{"formula": "alpha-Ga2O3", "sg": "R-3c", "case": "-0.5% biaxial strain in the (0001) plane", "xc": "GFN1-xTB (tight binding)", "mean atomic volume [Å³/atom]": 10.4, "expt.": "unstrained Ga2O3 (C2/m): volume = 10.44 Å³/atom (273 K, diffraction)"}
{"formula": "molybdenum ditelluride", "case": "2D sheet", "xc": "PBEsol", "theoretical VBM–CBM gap [eV]": 1.13}